Simulation summary

Compound & Space group & System & Functional & Remark & Result & experiment \\
\hline
AgCu$_{3}$Co$_{2}$Sn$_{2}$ & Amm2, no. 38 & - & MACE-MPA-0 (machine-learned potential) & - & min. optical phonon freq. at Γ (imag. as negative) 39.60 cm⁻¹ & - \\
PbCuO$_{2}$ & P4/mmm, no. 123 & - & MACE-MPA-0 (machine-learned potential) & - & volume per atom 14 Å^3/atom & - \\
layered CoLiO2 & - & - & MACE-MPA-0+D3(BJ) (machine-learned potential) & - & G$_{H}$ 70.76 GPa; VRH Young's modulus 187.0 GPa; elastic stiffness constant C$_{11}$ 332.4 GPa; elastic stiffness constant C$_{12}$ 139.3 GPa; elastic stiffness constant C$_{13}$ 94.55 GPa; elastic stiffness constant C$_{33}$ 267.3 GPa & shear modulus 80 GPa (pulse-echo ultrasound), Young's modulus 191 GPa (nanoindentation) \\
In5Al3P7As & Cm & - & DFT (PBEsol) & - & volume per atom 24 Å^3/atom & - \\
InSbTe$_{3}$ & - & two-dimensional (2D) nanosheet, -1.5% biaxial strain in its plane & DFT (PBE) & - & mean NN distance 2.963 Å; thickness excluding van der Waals radii 7.365 Å; shortest Te–neighbor distance in the first coordination shell 2.921 Å; longest Te bond length in the first coordination shell 3.224 Å & - \\
HfTaMoSi6 & P2 & - & PW91 & doubtful: it includes the strain energy of another functional's geometry & ΔH$_{f}$ -0.4 eV per atom & - \\
K$_{2}$Ca$_{2}$AsP & P4mm, no. 99 & - & DFT (PBE) & doubtful & harmonic mean of the directional hole effective masses 1.281 mₑ & - \\
SrZnSn$_{2}$O$_{6}$ & R3, no. 146 & on the lattice of ZnCdSn2O6 & DFT (PBEsol) & doubtful & harmonic mean of the directional hole effective masses 1.652 mₑ & - \\
Ge9Si & I-4m2 & - & HSE06 hybrid DFT & - & calculated bandgap energy 0.9 eV & - \\
beta-MoB2 & R-3m & - & SevenNet-0 (machine-learned potential) & - & ΔH$_{f}$ -0.5 eV per atom & MoB2 (phase not stated): formation enthalpy -0.332 eV/atom (298 K) \\
Al$_{2}$InGaTeSe$_{3}$ & - & two-dimensional (2D) nanosheet, +1% biaxial strain in its plane & DFT (PBE) & - & calculated bandgap energy 1.9 eV & - \\
WNb$_{6}$ & Fmmm, no. 69 & +2.4% uniaxial strain along [100] & GFN1-xTB (tight binding) & - & volume per atom 19 Å^3/atom & - \\
FePI & Pmn21 & +2% uniaxial strain along [010] & PBEsol+U & - & volume per atom 18 Å^3/atom & - \\
Na4IrO4 & I4/m & - & DFT (PBE) & - & volume per atom 14 Å^3/atom & - \\
MgHg2O3 & Cmc21 & - & MACE-MPA-0 (machine-learned potential) & - & min. optical phonon freq. at Γ (imag. as negative) 23.18 cm⁻¹ & - \\
ZrNbCN & P4mm, no. 99 & +3% biaxial strain in the (001) plane & DFT (PBE) & - & density of states within about 0.4 eV of the Fermi energy 0.410 states/eV per atom; E$_{strain}$ 38.93 meV per atom; average of the two in-plane principal stresses (tension taken as positive) 16.40 GPa & - \\
zinc blende SiGe & - & - & DFT (PBEsol) & - & ΔH$_{f}$ 0.0 eV per atom & - \\
BiMn$_{2}$SbO$_{6}$ & R3, no. 146 & spins ferromagnetic & DFT (PBEsol) & - & lattice parameter along the a axis 5.519 Å; c-axis lattice parameter 13.72 Å; density 7.388 g/cm3; mean NN distance 2.017 Å & - \\
CdZnSeTe & R3m, no. 160 & +1.6% biaxial strain in the (0001) plane & DFT (PBE) & - & E$_{strain}$ 3.776 meV per atom; average of the two in-plane principal stresses (tension taken as positive) 1.330 GPa & - \\
CoTiAl$_{2}$ & R3m, no. 160 & - & PET-OMat-S (machine-learned potential) & - & min. optical phonon freq. at Γ (imag. as negative) 69.99 cm⁻¹ & - \\
K2Co2O3F2 & Cm & - & PBE+U & - & ΔH$_{f}$ -1.9 eV per atom & - \\
PdAuPb$_{4}$Sb$_{4}$ & C222, no. 21 & - & MACE-MPA-0 (machine-learned potential) & - & volume per atom 28 Å^3/atom & - \\
Sc3C2Br & P-3m1 & - & SevenNet-0 (machine-learned potential) & - & ΔH$_{f}$ -1.0 eV per atom & - \\
InS & - & two-dimensional (2D) nanosheet, +1.5% uniaxial strain in its plane, at right angles to a shortest lattice vector & TPSS & - & ionization potential 6.4 eV & - \\